Compound	Space group	System	Functional	Remark	Result	experiment
orthorhombic K₂BaSi₄	Ima2	-	DFT-PBE	-	maximum distance from Si to its first-shell neighbors 2.466 Å	-
monoclinic Co₂Ni₂PtSi₃	Pm	-	SevenNet-l3i5 (machine-learned potential)	doubtful: it relaxed to a cell whose proportions differ from the given one's by over 8%	enthalpy of formation -0.36 eV per atom	-
orthorhombic Rb₂VO₃	Cmce	-	PBE+U	-	net spin moment 0.00 μB per atom	-
double perovskite Cs₂NaLaCl₆	-	-	PET-OMAD-S (machine-learned potential)	-	volume 32.4 Å^3/atom	-
ScPb2BiS6	Fm-3m	-	hybrid DFT (HSE06)	-	calculated electronic band gap 0.00 eV	-
tetragonal MgGeO₂	P4mm	-	rev-vdW-DF2	doubtful	unit cell dimension c 4.415 Å	-
rhombohedral PdFe	R-3m	-	DFT-PBE	-	net spin moment 1.59 μB per atom	Fe0.5Pd0.5 (alloy, Fm-3m): saturation moment per atom 1.604 μB
rhombohedral CuSbS₂	R3m	-	DFT (LDA)	-	density of states N(E) averaged over approximately EF ± 0.2 eV 0.514 states/eV per atom	-
K2Ca2AsP	P4mm	-	DFT (LDA)	-	calculated electronic band gap 1.65 eV	-
monoclinic IrCo₂PdSi₄	Pm	-	DFT-PBEsol	-	volume 12.9 Å^3/atom	-
rhombohedral Pb₃Si₃N₈	R3	-	HSE06@PBE	-	calculated Eg (direct) 1.410 eV	-
monoclinic In₈Te₃Se₃S₂	Pm	-	HSE06@PBE	-	calculated Eg (direct) 0.901 eV	-
orthorhombic Li₂SiO₃	Cmc2₁	(100) plane strained biaxially by -2.4%	HSE06@PBE	-	calculated Eg (direct) 7.902 eV	-
cubic Pb₂TiRuO₆	Fm-3m	-	DFT (LDA)	-	DOS at the Fermi level 0.591 states/eV per atom; largest single-site spin moment (m_max) 0.000 μ_B	-
trigonal CdMg₂Se₃	P-3m1	-	RPBE	without LO-TO splitting	highest phonon wavenumber at q = 0 (without LO–TO splitting) 309 cm-1	-
ZrSnS₂Se₂	-	freestanding sheet	hybrid DFT (HSE06)	-	E_vac − E_VBM 6.58 eV	-
ordered W₀.₂₅Mo₀.₇₅S₂	-	freestanding sheet, uniaxial ε = +1.5% along the shortest lattice translation	DFT-PBEsol	-	CBM depth below vacuum 4.21 eV	-
hexagonal ordered W₀.₇₅Mo₀.₂₅O₂	P-6m2	-	DFT-PBEsol	-	calculated Eg (direct) 1.112 eV	-
rhombohedral SrAl₂ZrO₆	R32	-	MACE-MPA-0 (machine-learned potential)	-	volume 10.5 Å^3/atom	-
orthorhombic BaSrRu₂O₆	Amm2	-	SevenNet-l3i5 (machine-learned potential)	-	bulk modulus B 138 GPa	-
orthorhombic CoPtPdZn	Pmm2	(100) plane strained biaxially by +2%	DFT-PBEsol	doubtful: it includes the strain energy of another functional's geometry	elastic strain energy 28.71 meV per atom	-
CdI2-type SnSe₂	-	uniaxially strained by +3% along [1-100]	SevenNet-0+D3(BJ) (machine-learned potential)	without LO-TO splitting	highest phonon wavenumber at q = 0 (without LO–TO splitting) 193 cm-1	-
LiNiNbO4	P4322	-	PBE+U	-	a-axis length 6.050 Å; unit cell dimension c 8.593 Å	-
monoclinic C₂Si₃	Cm	uniaxially strained by -3.6% along [100]	DFT-PBEsol	-	maximum distance from C to its first-shell neighbors 1.934 Å; average transverse strain 0.968 %	-
tetragonal SnSi₂	I4/mmm	-	GFN1-xTB (tight binding)	-	relative energy E_rel (reference: I-4m2 structure) 38.85 meV per atom	-
GeSe	-	freestanding sheet, isotropic in-plane strain of +3%	DFT-PBEsol	-	nearest-neighbor distance averaged over all atoms 2.498 Å; out-of-plane distance between the outermost atoms 2.582 Å; minimum distance from Se to its nearest neighbors 2.498 Å; maximum distance from Se to its first-shell neighbors 2.684 Å	-
NbRu3Al2	P-3m1	-	DFT-PBE	-	calculated electronic band gap 0.00 eV	-
orthorhombic ordered TiGa₀.₅Al₀.₅	Pmmm	(001) plane strained biaxially by -1%	LAK	-	calculated electronic band gap 0.00 eV	-
tetragonal WCo₂	I4/mmm	-	PW91	-	density of states N(E) averaged over approximately EF ± 0.2 eV 1.424 states/eV per atom; average electron speed at the Fermi level 1.831 10⁵ m/s; spin polarisation in the vicinity of the Fermi level -41.83 %; largest single-site spin moment (m_max) 0.317 μ_B	-
GeSe₂	-	freestanding sheet, isotropic in-plane strain of +0.8%	DFT-PBE	-	E_vac − E_VBM 5.91 eV	-
orthorhombic La₃Sn₄	Cmcm	uniaxially strained by -2.25% along [010]	DFT-PBE	-	volume 31.2 Å^3/atom	-
trigonal PdCu₇In₄	P-3m1	uniaxially strained by +1% along [11-20]	DFT-PBEsol	-	a-axis length 4.334 Å; unit cell dimension c 10.82 Å; ρ 9.456 g cm⁻³; nearest-neighbor distance averaged over all atoms 2.613 Å; minimum distance from Cu to its nearest neighbors 2.585 Å; maximum distance from Cu to its first-shell neighbors 3.212 Å	-